Calculated properties

orthorhombic Ni$_{2}$GaAs (space group Pmn2$_{1}$) / PBE / cell volume per atom: 14 Å^3/atom
orthorhombic W$_{2}$MoN$_{3}$ (space group Amm2), -1% equibiaxial strain in (001) / MACE-MPA-0 (machine-learned potential) / cell volume per atom: 10 Å^3/atom
trigonal TiO$_{2}$ (space group P3$_{2}$21) / PET-MAD-S 1.6 (machine-learned potential) / cell volume per atom: 20 Å^3/atom; vs measured: TiO2 (P42/mnm): volume 10.39 Å³/atom (300 K, diffraction)
orthorhombic PrYCr$_{2}$O$_{6}$ (space group Imm2) / PBE+U / cell volume per atom: 12 Å^3/atom
monoclinic BiSbS$_{3}$ (space group Cm) / PET-MAD-S 1.6+D3(BJ) (machine-learned potential) / cell volume per atom: 25 Å^3/atom
hexagonal HfMoN$_{2}$ (space group P-6m2), +0.5% equibiaxial strain in (11-20) / optB88-vdW / cell volume per atom: 11 Å^3/atom
tetragonal ordered Ga$_{0.5}$Al$_{0.5}$P (space group P-4m2) / PET-MAD-S 1.6 (machine-learned potential) / cell volume per atom: 20 Å^3/atom
L10 CoNi, under 5 GPa pressure / SevenNet-0 (machine-learned potential) / cell volume per atom: 10 Å^3/atom